DFT results

According to HSE06@PBE, hexagonal Tl₂CO₃ [P6₃/mcm] has a computed bandgap energy of 1.53 eV.
At the HSEsol level, InGa2AlSe4 [P3m1] shows a computed bandgap energy of 1.44 eV.
According to DFT (PBEsol), orthorhombic ordered Ta₀.₂₅Nb₀.₇₅O₂ [Pmmm] (+0.5% biaxial strain in the (001) plane) has a computed bandgap energy of 0.00 eV.
Measurements on PbI2 (P63mc) find a band gap of 2.54 eV (nanostructure, 6 nm, 4 K, band-edge exciton photoluminescence peak wavelength). At the HSEsol level, 4H-PbI₂ shows a computed bandgap energy of 2.85 eV.
At the PBE0 level, tetragonal LuScO₂Br₂ [P4mm] (-3.6% biaxial strain in the (001) plane) shows a computed bandgap energy of 5.87 eV.
According to HSEsol, tetragonal ordered Sc₀.₇₅Ga₀.₂₅N [I4/mmm] has a computed bandgap energy of 1.58 eV.
According to PBE0@PBE, orthorhombic Pb₂ZrGeO₆ [Amm2] has a computed bandgap energy of 4.39 eV.
Experimentally, unstrained PbS0.5Se0.5 (alloy, Fm-3m) has a band gap of 0.33 eV (300 K). According to DFT (PBEsol), rhombohedral ordered PbS₀.₅Se₀.₅ [R3̄m] (+1.5% biaxial strain in the (0001) plane) (remark: doubtful: the gap is so narrow that the bands may be crossed or inverted) has a computed bandgap energy of 0.05 eV.
Experimentally, SiO2 (phase not stated) has a band gap of 9.0 eV (indirect). At the r2SCAN meta-GGA level, monoclinic SiO₂ [Cc] shows a computed bandgap energy of 6.29 eV.
According to PBE+D3(BJ), trigonal TaSnTe₄ [P3m1] has a computed bandgap energy of 0.00 eV.
According to DFT (PBEsol), rhombohedral MgB₂ZrO₆ [R3̄] has a computed bandgap energy of 4.29 eV.
According to PBE+D3(BJ), BiSbO4 [P21/c] has a computed bandgap energy of 1.46 eV.
According to DFT (PBEsol), trigonal Mo₂WO₉ [P3̄m1] (at 7.5 GPa) (remark: doubtful: the gap is so narrow that the bands may be crossed or inverted) has a computed bandgap energy of 0.12 eV.
As measured, Al5C3N (alloy, P63/mmc) has a band gap of 2.2 eV. According to PBEsol+D3(BJ), hexagonal Al₅C₃N [P6₃mc] has a computed bandgap energy of 0.73 eV.
According to HSE06@PBE, a sheet of KBiCl4 has a computed bandgap energy of 3.65 eV.
According to DFT-LDA, tuite (Ca₃P₂O₈) has a computed bandgap energy of 5.54 eV.